{"formula": "calcium metaniobate", "sg": "C2/m", "case": "(001) in-plane biaxial strain of -0.5%", "measured": "unstrained CaNb2O6 (Pbcn): volume = 12.41 Å³/atom (diffraction)", "xc": "BEEF-vdW", "atomic volume [Å³/atom]": 14.2}
{"formula": "InAuNiSn", "sg": "P3m1", "case": "+1.5% biaxial strain in the (11-20) plane, other dimensions held", "xc": "DFT (r2SCAN)", "electronic DOS in a window of about ±0.2 eV centered on the Fermi energy [states/eV per atom]": 0.512, "mean magnitude of the group velocity on the Fermi surface [10⁵ m/s]": 7.560, "free-carrier plasma energy averaged over all directions [eV]": 6.863, "ρ0λ averaged over transport directions [10⁻¹⁶ Ω m²]": 9.363, "average in-plane stress (σxx + σyy)/2 (tensile > 0) [GPa]": 3.287}
{"formula": "W2Ti", "sg": "P-3m1", "xc": "DFT (r2SCAN)", "formation energy [eV/atom]": -0.06}
{"formula": "CuPO2", "sg": "I-42d", "xc": "DFT (LDA)", "atomic volume [Å³/atom]": 11.0}
{"formula": "AgTa2", "sg": "I4/mmm", "xc": "DFT (LDA)", "electronic DOS in a window of about ±0.2 eV centered on the Fermi energy [states/eV per atom]": 0.627, "mean magnitude of the group velocity on the Fermi surface [10⁵ m/s]": 5.384}
{"formula": "Nb2Ba4O9", "sg": "P6_3/m", "xc": "DFT (r2SCAN)", "formation energy [eV/atom]": -3.15}
{"formula": "CdGa4Bi4S", "sg": "R3m", "xc": "DFT (r2SCAN)", "atomic volume [Å³/atom]": 30.7}
{"formula": "WSc5YO12", "sg": "P1", "case": "(001) in-plane biaxial strain of +1%", "xc": "DFT-PBEsol", "low-frequency dielectric constant": 30.5}
{"formula": "CuTaTi", "sg": "P4/nmm", "xc": "vdW-DF-cx", "computed band-gap energy [eV]": 0.00}
{"formula": "Y4AsBiSb2", "sg": "Cmmm", "case": "-3.6% biaxial strain in (001), no Poisson relaxation", "xc": "optB88-vdW", "electronic DOS in a window of about ±0.2 eV centered on the Fermi energy [states/eV per atom]": 0.151, "strain energy [meV per atom]": 39.43, "average in-plane stress (σxx + σyy)/2 (tensile > 0) [GPa]": -6.534}
{"formula": "Zr2HfS3Se3", "sg": "P3m1", "xc": "rVV10", "atomic volume [Å³/atom]": 24.4}
{"formula": "V3NbPt4", "sg": "I4/mmm", "xc": "HSEsol", "computed band-gap energy [eV]": 0.00}
{"formula": "Al4Zn3Sr", "sg": "P4/mmm", "xc": "DFT-PBEsol", "bulk resistivity at room temperature [μΩ cm]": 9.6}
{"formula": "NiRhAs", "sg": "F-43m", "xc": "vdW-DF2", "electronic DOS in a window of about ±0.2 eV centered on the Fermi energy [states/eV per atom]": 0.625, "mean magnitude of the group velocity on the Fermi surface [10⁵ m/s]": 4.069}
{"formula": "ZrHfCN", "sg": "Pmm2", "xc": "r2SCAN+D3(BJ)-ATM+SOC", "formation energy [eV/atom]": -1.42}
{"formula": "In2ZnSSe3", "sg": "P1", "xc": "WC", "reciprocal of the direction-averaged inverse hole effective mass [mₑ]": 0.285}